formula; symmetry; system; method; remark; result; measured
Sn4In2CuAu; P-3m1; (10-10) biaxial strain, ε = -0.8%; PET-OMat-S (machine-learned potential); -; "E_strained − E_unstrained 0.395 meV atom⁻¹; mean in-plane stress (negative in compression) -0.262 GPa"; -
Rb2TeCl3Br3; R3m; -; PBE; -; theoretical smallest direct gap 2.454 eV; -
AlCsF4; I-4m2; -; SevenNet-l3i5 (machine-learned potential); -; volume per atom 20.9 Å^3/atom; AlCsF4 (P-62m): volume = 16.12 Å³/atom (diffraction)
ordered PdSi0.25Ge0.75; P21/m; -; r²SCAN+SOC; -; volume per atom 15.8 Å^3/atom; -
AlNaTe2; Amm2; -; PBE+D3(BJ); -; "D(E) averaged from about 0.2 eV below to about 0.2 eV above E_F 0.400 states/eV per atom; average Fermi velocity 6.141 10⁵ m/s"; -
1T-TiS2; P-3m1; -; GFN1-xTB (tight binding); "doubtful: it relaxed to a cell whose proportions differ from the given one's by over 8%; without LO-TO splitting"; highest-frequency Γ mode without LO–TO splitting 312 cm^-1; -
TaSbO5; Cmmm; at 20 GPa; PBEsol; -; volume per atom 15.6 Å^3/atom; -
SrAu2; P6/mmm; -1.5% biaxial strain in the (0001) plane; PET-OMAD-S (machine-learned potential); -; "E_strained − E_unstrained 5.540 meV atom⁻¹; mean in-plane stress (negative in compression) -2.486 GPa"; -
Ag2Fe5Na6O10; P1; -; r2SCAN; -; net magnetic moment μ 0.09 μB per atom; -
Ti2Pb2N3F3; Pmmm; at the lattice parameters of Pb2Zr2N3F3; r2SCAN; -; theoretical smallest direct gap 0.146 eV; -
ordered In0.5Al0.5P0.5As0.5; Pmm2; -; PBEsol; -; theoretical smallest direct gap 1.028 eV; -
CoPtNi2; P4mm; -; MACE-MPA-0 (machine-learned potential); -; enthalpy of formation -0.02 eV per atom; -
1T-ZrSe2; P-3m1; at the lattice parameters of SnSe2; HSEsol; -; theoretical VBM–CBM gap 0.78 eV; unstrained ZrSe2 (P-3m1): optical gap = 1.2 eV (nominal composition, actually Se-deficient, optical measurements)
Hf3C2N; C2/m; (010) biaxial strain, ε = +2.25%; PET-OMAD-S (machine-learned potential); -; volume per atom 12.4 Å^3/atom; -
CaB6; Pm-3m; uniaxial [001] strain of -2.25%; r2SCAN; -; volume per atom 9.9 Å^3/atom; unstrained CaB6 (Pm-3m): volume = 10.21 Å³/atom (diffraction)
ordered PbHf0.5Zr0.5O3; P4mm; (110) biaxial strain, ε = -1.6%; r2SCAN; -; strain component in the direction normal to (110) 1.063 %; -
SiNbAlC; P-3m1; -; LDA; -; enthalpy of formation -0.05 eV per atom; -
Ir5CrMg2B2; P4/mbm; -; PBE; -; volume per atom 13.1 Å^3/atom; -
AuNaTe; P4/nmm; -; LDA; -; "C44 2.80 GPa; Poisson's ratio (Voigt–Reuss–Hill average) 0.406"; -
MnSc2Se4; Fd-3m; -; r2SCAN; -; net magnetic moment μ 0.71 μB per atom; saturation moment per atom = 0.6786 μB (single crystal, in a saturating field, 0.5 K, pulsed-field magnetization to 23 T)
TaS2; P63/mmc; at the lattice parameters of TaSe2; PBE+D3(BJ); without LO-TO splitting; highest-frequency Γ mode without LO–TO splitting 381 cm^-1; unstrained TaS2 (2H, P63/mmc): highest zone-centre phonon = 404 cm⁻¹ (single crystal, 300 K, Raman spectroscopy)
Sn2CdAu; P-3m1; -; PBEsol; -; "D(E) averaged from about 0.2 eV below to about 0.2 eV above E_F 0.371 states/eV per atom; average Fermi velocity 8.280 10⁵ m/s"; -
fluorite-type In2Au; -; -; r²SCAN+D4; -; bulk elastic modulus 73 GPa; -
Si3Ge2Sn; P3m1; uniaxial [1-100] strain of +2.25%; PET-MAD-S 1.6 (machine-learned potential); -; "E_strained − E_unstrained 3.624 meV atom⁻¹; uniaxial stress (+ tensile, − compressive) 2.282 GPa"; -